DFT results

SrSnO$_3$ (R$\bar{3}$c) by DFT-HSE06 → atomic volume 13.3 Å³/atom [experiment: SrSnO3 (Pnma): volume = 13.07 Å³/atom (diffraction)]
ZrSe$_3$ (P2$_1$/m), +1.5% biaxial strain in the (001) plane by rVV10 → lowest zone-center optical phonon frequency (negative if imaginary) 43.33 1/cm
Zr$_2$MgAl (Cmmm) by DFT-PBEsol → aggregate compressional wave velocity V$_P$ 5.535 km/s, speed of sound (shear waves, polycrystal) 3.027 km/s, Debye temperature from elastic wave velocities 370.7 K
SnGe2Se6 (C2/m), on the lattice of SnPt2Se6 by optB88-vdW → density of electronic states g(E) within roughly 0.2 eV on either side of the Fermi level 0.454 states/eV per atom
Y3LuO (Pm-3m) by rVV10 → density of electronic states g(E) within roughly 0.4 eV on either side of the Fermi level 1.122 states/eV per atom
BeZn$_2$Te$_3$ (P3m1), at 1.5 GPa by DFT-HSE06 → atomic volume 26.0 Å³/atom
Ti$_2$GaO (R3m) by DFT-r2SCAN → atomic volume 12.7 Å³/atom
HfTiMo$_2$Si$_4$ (Pm) by r²SCAN+rVV10 (remark: doubtful: it includes the strain energy of another functional's geometry) → enthalpy of formation -0.52 eV atom⁻¹
ScAgSe$_2$ (P3m1) by DFT-PBEsol → atomic volume 22.9 Å³/atom
B19 MoIr by DFT-PBEsol → length of lattice vector a 4.407 Å, lattice constant b 2.747 Å, length of lattice vector c 4.798 Å, D$_{calc}$ 16.48 g/cm3, average nearest-neighbor distance ⟨d$_{NN}$⟩ 2.701 Å [experiment: a = 4.429, b = 2.752, c = 4.804 Å (diffraction, on the paper's own axes)]
In$_3$GaSe$_3$S (R3m), +3% shear strain between [1-100] and [0001] by r²SCAN+D3(BJ) → average nearest-neighbor distance ⟨d$_{NN}$⟩ 2.568 Å, smallest first-neighbour distance of gallium 2.509 Å, longest Ga bond length in the first coordination shell 2.613 Å
KAgTe (P6$_3$/mmc) by LAK → atomic volume 33.3 Å³/atom
Ga$_3$NPSb (P3m1) by DFT-PBEsol → atomic volume 19.5 Å³/atom
Bi2Sn2O7 (C2/m) by DFT-r2SCAN → conduction-band effective mass 0.58 mₑ
MgCd$_4$SeTe$_4$ (R3m) by PBEsol+D3(BJ) → conduction-band effective mass 0.07 mₑ
NbPt (P4/mmm) by r²SCAN-L → enthalpy of formation -0.63 eV atom⁻¹
CsRbHfCl$_2$I$_4$ (Cm) by DFT-PBEsol → atomic volume 37.8 Å³/atom
SrZnO$_2$ (P4/mmm) by DFT-PBEsol → incompressibility 109 GPa
BiTeSe (C2/m) by DFT-r2SCAN (remark: doubtful) → harmonic average of the effective mass of holes over crystal directions 0.262 mₑ
Ag$_2$CaPbCl$_6$ (R3) by r²SCAN+rVV10 (remark: doubtful) → harmonic average of the effective mass of holes over crystal directions 1.426 mₑ
In2O3 (P63/mmc), at 2 GPa by TPSS → atomic volume 13.6 Å³/atom [experiment: In2O3 (R-3c) at ambient pressure: volume = 12.61 Å³/atom (diffraction)]
In$_4$N$_3$Sb (P3m1) by DFT (LDA) → theoretical energy band gap 0.00 eV
ScPbIO6 (P312) by HISS → theoretical direct gap E$_g$,dir 4.458 eV, harmonic average of the effective mass of holes over crystal directions 0.655 mₑ, isotropic shear modulus μ (Hill approximation) 40.89 GPa, isotropic Young's modulus in the Voigt–Reuss–Hill (VRH) scheme 108.0 GPa, C$_{11}$ 207.9 GPa, C$_{12}$ 116.1 GPa
Al4AsTe3 (I4/mmm) by HISS → density of electronic states g(E) within roughly 0.2 eV on either side of the Fermi level 0.287 states/eV per atom
Mg$_2$YNi$_2$ (I4/mmm) by PET-OMat-S (machine-learned potential) → enthalpy of formation -0.22 eV atom⁻¹
MoWAu10 (C2/m) by PBEsol+SOC → net magnetic moment μ 0.12 Bohr magnetons per atom
Ra$_2$LaSbO$_6$ (R$\bar{3}$) by DFT-r2SCAN → atomic volume 16.7 Å³/atom
Pb$_6$S$_2$TeSe$_3$ (Amm2) by TASK → conduction-band effective mass 0.24 mₑ
Ag$_2$HgCl$_2$Br$_2$ (C2) by DFT-PBEsol → enthalpy of formation -0.49 eV atom⁻¹
La$_6$N$_2$O$_2$Se$_3$S (Cm) by SevenNet-0 (machine-learned potential) → enthalpy of formation -2.35 eV atom⁻¹
Cs$_2$LiTlCl$_6$ (Fm$\bar{3}$m), +1.5% biaxial strain in the (001) plane by DFT-r2SCAN → atomic volume 28.9 Å³/atom
IrRhPt$_{10}$ (I4/mmm), at 1.5 GPa by SevenNet-0 (machine-learned potential) → atomic volume 15.4 Å³/atom